Computed values

[r²SCAN] Cd2SnGeP4 (#82), Bi-on-Sn substitution, 1 out of 4: a-axis lattice constant = 5.863 Å, c-axis length = 11.33 Å, doped-site bond distance d_avg, averaged over the 4 nearest neighbours = 2.687 Å, change in cell volume per atom = 1.502 %
[PBEsol] UNCl (#129): a-axis lattice constant = 3.815 Å, c-axis length = 6.970 Å; vs measured: a = 3.979, c = 6.811 Å